Computed values

Compound, Space group, Case, Method, Result, experimental value
Ag2SiP2, I-42d, -, r²SCAN+rVV10, density 5.60 g/cm^3; formation energy ΔE_cp relative to the most competing phases -5 meV/atom; cohesive energy 3.76 eV atom⁻¹, -
C2 Mo1 Se2 Ti3, No. 186, spin polarization neglected, GGA-PBE, formation enthalpy -0.8 eV atom⁻¹, -
BaLaCoO4, P4/nmm, -, r²SCAN, magnetic moment per atom 0.0 Bohr magnetons per atom, -
Cu1 F6 Mg1 Rb2, No. 47, -, r²SCAN, current spin polarization along the optimal direction 0.0 %; maximum altermagnetic spin splitting 0.00 eV; avg. altermagnetic splitting ΔE_avg 0.000 eV; E(lowest non-altermagnetic order) − E(lowest altermagnetic order) -1.5 meV per magnetic atom, -
ilmenite CoMnO3, -, start: r²SCAN, DFT (r²SCAN), energy gap E_g of the r²SCAN calculation used as input to G₀W₀ 0.60 eV, -
As7 K1 Rb2, No. 146, -, HSEsol, calculated minimum vertical gap between the valence and conduction bands 2.14 eV; density 3.31 g/cm^3, -
Be1 Ge2 N4 Zn1, No. 115, -, r²SCANh, magnetic moment per atom 0.0 Bohr magnetons per atom, -
H3 Mn2, No. 164, -, r²SCAN, density 5.53 g/cm^3; formation energy ΔE_cp relative to the most competing phases 17 meV/atom; cohesive energy 2.72 eV atom⁻¹; DOS(E_F) 0.25 per eV per atom, -
Au4In2AlSn3, P3m1, -, r²SCAN, density 10.19 g/cm^3; formation energy ΔE_cp relative to the most competing phases 34 meV/atom; cohesive energy 3.38 eV atom⁻¹; DOS(E_F) 0.32 per eV per atom, -
Co2 Ga4 Li1, No. 139, -, GGA-PBE, density 6.94 g/cm^3; formation energy ΔE_cp relative to the most competing phases 51 meV/atom; cohesive energy 3.39 eV atom⁻¹; DOS(E_F) 0.63 per eV per atom, -
K6 Mn7 O18 Sb3, No. 2, -, r²SCAN+U, formation enthalpy -1.9 eV atom⁻¹, -
Al1 Bi1 O3, No. 8, -, r²SCAN, formation enthalpy -2.3 eV atom⁻¹, -
rock-salt strontium monotelluride, No. 225, -, HSE, calculated electronic band gap 2.5 eV, smallest direct gap = 3.6 eV (optical spectroscopy)
NaSbO2(OH)2, Fdd2, -, r²SCAN+rVV10, B_0 110 GPa, -
Cd1 Li6 S4, No. 111, -, r²SCANh, formation enthalpy -1.4 eV atom⁻¹, -
BiCuSeCl2, Cmcm, -, HSE, calculated minimum vertical gap between the valence and conduction bands 1.69 eV, "BiCuSeCl2 (Pnma): band gap = 1.33 eV (powder, 300 K, diffuse reflectance)"
Ag1 La1 O1 Te1, No. 129, -, r²SCAN+rVV10, B_0 71 GPa, -
tungsten monocarbide, No. 225, -, r²SCAN, shear modulus G 170 GPa; Young's modulus E 445 GPa, "WC (P-6m2): shear modulus = 304 GPa (polycrystal, ultrasonic velocities to 14 GPa), Young's modulus = 710 GPa"
Ba2 Ir1 Mg1 O6, No. 225, -, r²SCAN, average volume per atom 13 A^3/atom, -
Cu1 Ga1 P4 Si2, No. 82, -, r²SCAN+rVV10, density 3.56 g/cm^3; cohesive energy 4.23 eV atom⁻¹, -
S1 Se2 Y2, No. 11, -, HSE, calculated electronic band gap 2.1 eV, -
Cr2 Mn1 O6 Zn1, No. 146, -, GGA-PBE, formation enthalpy -1.8 eV atom⁻¹, -
hematite (iron sesquioxide), -, -, r²SCAN, density 5.32 g/cm^3; formation energy ΔE_cp relative to the most competing phases -80 meV/atom; cohesive energy 5.26 eV atom⁻¹, "density = 5.24 g/cm³ (α, mineral), cohesive energy = 4.9479 eV per atom (hexagonal, 0 K)"
LiCoAl2, Fm-3m, -, r²SCAN, density 4.05 g/cm^3; cohesive energy 3.68 eV atom⁻¹; DOS(E_F) 0.54 per eV per atom, -
Ga1 Ge1 K1 S4, No. 40, -, r²SCAN, magnetic moment per atom 0.0 Bohr magnetons per atom, -
thorium monotelluride, No. 187, -, r²SCAN, B_0 79 GPa, ThTe (phase not stated): bulk modulus = 102 GPa
potassium hexafluorotantalate(V), No. 225, -, r²SCAN, density 2.94 g/cm^3; formation energy ΔE_cp relative to the most competing phases 13 meV/atom; cohesive energy 5.26 eV atom⁻¹, -
rhombohedral lanthanum orthoferrite, No. 167, -, r²SCAN, density 6.67 g/cm^3; formation energy ΔE_cp relative to the most competing phases 6 meV/atom; cohesive energy 6.21 eV atom⁻¹, "LaFeO3 (orthorhombic, Pnma): density = 6.63 g/cm³"
As1 K1 Mn2 S1, No. 65, -, r²SCAN, calculated electronic band gap 1.2 eV, -
Al1 Bi3 Cl4 Te1, No. 166, -, r²SCAN+rVV10, magnetic moment per atom 0.0 Bohr magnetons per atom, -
potassium triborate, No. 15, -, "a learned potential, harmonic, on a structure that the potential relaxed and DFT didn't", "lowest Γ-point optical phonon frequency from a machine-learned potential (negative if imaginary) 35 cm^-1; highest Γ-point phonon frequency without LO-TO splitting (machine-learning potential) 1604 cm^-1; lowest phonon frequency at cell-doubling wavevectors from a machine-learning potential (negative if imaginary) 19 cm^-1; wavenumber of the largest imaginary mode from a machine-learned force field (written as negative, 0 if absent) 0 cm^-1; MLIP maximum phonon frequency 1614 cm^-1; average phonon frequency from a machine-learning interatomic potential 637 cm^-1", -
silver hexafluoroarsenate(V), No. 225, -, HSE, calculated electronic band gap 4.1 eV, -